Within DFT (PBEsol), B₅N₃P₂ in Imm2 (remark: without LO-TO splitting) is found to have a highest Γ-point phonon frequency of 1061 1/cm.
PtGe₂ in Fm-3m was studied in MACE-MPA-0 (machine-learned potential), where its formation energy equals -0.33 eV/atom.
HfZr₂PbO₈ in I-42m (P = 7.5 GPa) was studied in HSE06 hybrid DFT, where its computed smallest direct gap equals 3.783 eV.
Sn3Si3N8 in R-3m was studied in HISS+SOC, where its computed energy band gap equals 3.83 eV.
thortveitite (Sc2Si2O7) in C2/m (-3% biaxial strain in the (100) plane) was studied in DFT (PBEsol) (remark: without LO-TO splitting), where its highest Γ-point phonon frequency equals 1126 1/cm.
NbWSSe3 in P3m1 (-0.8% biaxial strain in the (0001) plane) was studied in rVV10, where its mean atomic volume equals 21.1 A^3/atom.
In₂AlAs₂Bi in Imm2 was studied in PET-OMat-S (machine-learned potential), where its compression modulus equals 45 GPa.
BeO in P6₃/m was studied in DFT-LDA, where its mean atomic volume equals 8.0 A^3/atom. Measurements on BeO (P63mc) find a volume of 6.90 Å³/atom (diffraction).
Within DD-RSH-CAM, ZnInAlS₄ in I-4 (-3% (100) biaxial strain) is found to have a computed smallest direct gap of 3.819 eV.
Ti₂Pb in P6₃/mmc was studied in DFT (PBEsol) (remark: doubtful: the average over energy may be far from the value at the Fermi level itself, and can even change the other way), where its electronic density of states near the Fermi level (within about 0.2 eV) equals 0.784 states/eV per atom.
CaPtNiSi₂ in I-4m2 was studied in DFT (PBEsol), where its lowest Γ-point phonon frequency excluding acoustic modes (imaginary reported as negative) equals 123.9 1/cm.
BeHF in I212121 (-3% biaxial strain in the (100) plane) was studied in r²SCANh, where its computed energy band gap equals 8.03 eV.
Within DFT (PBEsol), FeB-type LaCu is found to have a mean atomic volume of 23.5 A^3/atom.
Within r²SCAN+D3(BJ)+SOC, TaNbGe in Fmmm (+2% uniaxial strain along [001], other dimensions held) is found to have a computed energy band gap of 0.00 eV.
Within DFT-LDA, CuAl₄Si in I4₁/amd (remark: doubtful: it includes the strain energy of another functional's geometry) is found to have a formation energy of -0.06 eV/atom.
Within DFT (PBEsol), TaV2N3 in P31m is found to have a mean atomic volume of 11.2 A^3/atom.
Within r²SCAN+rVV10, SnGeBi₂Te₅ in R3m is found to have an a-axis length of 4.324 Å, a lattice parameter c of 54.96 Å, a mass density of 6.982 g/cm3 and a mean nearest-neighbor separation of 3.004 Å.
Co2SnGe2 in P-3m1 was studied in HSEsol, where its mean atomic volume equals 14.5 A^3/atom.
Cd₂HgZn₃Te₆ in P3m1 was studied in DFT (PBEsol), where its lowest Γ-point phonon frequency excluding acoustic modes (imaginary reported as negative) equals 18.39 1/cm.
CsAuCdSe₂ in Cmme (under biaxial strain of +1.5% in the (001) plane, other dimensions fixed) was studied in r2SCAN meta-GGA, where its lowest Γ-point phonon frequency excluding acoustic modes (imaginary reported as negative) equals 25.22 1/cm, its ε_∞ (isotropic average) equals 4.981 and its directionally averaged long-wavelength refractive index equals 2.232.
Mg₂Cu₂Al in Immm was studied in r²SCAN+SOC, where its mean atomic volume equals 16.2 A^3/atom.
Within DFT (PBEsol), LaInS₂ in R-3m is found to have a computed energy band gap of 1.30 eV.
In2GaSb3 in P3m1 was studied in r2SCAN meta-GGA, where its a-axis length equals 4.542 Å, its lattice parameter c equals 22.26 Å, its mass density equals 5.550 g/cm3 and its mean nearest-neighbor separation equals 2.748 Å.
Within HSE06 hybrid DFT, CaLa2Hg3 in P4/mmm is found to have an electronic density of states near the Fermi level (within about 0.2 eV) of 0.722 states/eV per atom.